| compound | symmetry | measured | theory | calculated VBM–CBM gap [eV] |
|---|---|---|---|---|
| tetragonal CdTe2 | P-42_1m | CdTe2 (Pa-3): band gap = 1.08 eV (film, indirect gap) | DFT-HSE06 | 1.47 |
| U2Ti | P6/mmm | - | DFT-r2SCAN | 0.00 |
| rhombohedral O9P3RbZn | R3 | - | an optimally tuned hybrid with spin-orbit coupling | 9.01 |
| orthorhombic MoSi8Ti3 | C222 | - | DFT-r2SCAN | 0.00 |
| Hf(CN2)2 | C2/c | - | DFT-r2SCAN | 2.72 |
| rhombohedral BiRb2S4Y | R-3m | - | DD-r²SCANH with spin-orbit coupling | 2.12 |
| monoclinic Cl4LuNa | P2/c | - | r²SCAN+rVV10 | 5.47 |
| monoclinic Ge2In2O7 | - | band gap = 4.43 eV | DFT-r2SCAN | 2.75 |